First-principles data

InAgTi₃Zr₃ [R3] by r2SCAN+D3(BJ)-ATM => E_f -0.10 eV per atom
InSr₂SbO₆ [C2/m] by DFT-PBEsol => K_0 146 GPa
TaGdSbO [P4/nmm] by DFT (r2SCAN) => V/N 20.0 Å³ per atom
BiBa₄AsO₈ [Cmmm], under uniaxial strain of +1.5% in the [100] direction, other dimensions fixed by DFT-PBEsol => lowest ω_opt(Γ) (< 0 if imaginary) -61.50 1/cm
ZnMg₅S₂Te₄ [P3m1] by PET-MAD-S 1.6 (machine-learned potential) (remark: without LO-TO splitting) => maximum zone-center phonon frequency (no LO-TO splitting) 371 1/cm
VTa₅Se₄ [Cmmm] by PBEsol+DMFT => calculated E_g 0.00 eV
TiBr₂ [R3m] by r2SCAN+rVV10 => V/N 22.8 Å³ per atom
GaHg₂AgSeS₃ [Cm] by PET-OMAD-S (machine-learned potential) => polycrystalline transverse sound velocity 1.617 km s⁻¹, elastic-constant Debye temperature T_D 188.4 K
N [C2/c], at a pressure of 8 GPa by rVV10 => maximum distance from N to its first-shell neighbors 1.102 Å, change in cell volume -36.45 %
AgGeSb [F-43m], using the AgSnSb cell parameters by DFT (r2SCAN) => DOS within ~0.2 eV of E_F 0.261 states/eV per atom, average band velocity magnitude at E_F 5.361 10⁵ m/s
sphalerite-type CdTe, +3% strain applied along the [001] axis by DFT (LDA) => elastic strain energy 2.299 meV per atom, applied uniaxial stress (σ > 0 for tension) 0.772 GPa
Mg₆S₅ [C2/m] by revTPSS (remark: doubtful: it includes the strain energy of another functional's geometry) => E_f -1.30 eV per atom
MoTiSnS₅Se [Cm] by r2SCAN+rVV10 => DOS within ~0.4 eV of E_F 0.437 states/eV per atom, maximum phonon frequency at Γ (simulation cell) 374.6 1/cm
NbZrN₂ [P4/mmm], sheared by +3.38% between the [110] and [001] axes by SevenNet-0 (machine-learned potential) => lowest ω_opt(Γ) (< 0 if imaginary) -210.9 1/cm
WNb [Fd-3m], -1% strain applied along the [001] axis by DFT-PBEsol (remark: without LO-TO splitting) => maximum zone-center phonon frequency (no LO-TO splitting) 255 1/cm
ZnLaSbN [R3m] by hybrid DFT (HSE06) => E_f -0.76 eV per atom
Sr₃SSe₂ [P-3m1] by DFT-PBEsol => V/N 28.7 Å³ per atom
zircon-type ZrSiO₄ by PET-OMAD-S (machine-learned potential) => V/N 10.9 Å³ per atom; vs experiment: volume = 10.94 Å³/atom (diffraction)
ordered In₀.₅Al₀.₅P [C2/m] by DFT (r2SCAN) => DOS within ~0.4 eV of E_F 0.395 states/eV per atom
AlGa₃BP₅ [R3m], -2.25% strain applied along the [11-20] axis by DFT (r2SCAN) (remark: without LO-TO splitting) => maximum zone-center phonon frequency (no LO-TO splitting) 710 1/cm
In₂ScSbTe₆ [Pm] by DFT (r2SCAN) (remark: doubtful: it includes the strain energy of another functional's geometry) => E_f -0.60 eV per atom
MoNa₃O₃F₃ [R3], (0001)-plane biaxial strain: -1.5% by hybrid DFT (HSE06) => calculated E_g 5.61 eV
RbTlCuAuI4 [C2], +1% uniaxial strain along [100] by DFT-PBEsol => V/N 37.3 Å³ per atom
BaLi₄Sb₂ [R-3m] by vdW-DF-cx (remark: doubtful: it includes the strain energy of another functional's geometry) => E_f -0.80 eV per atom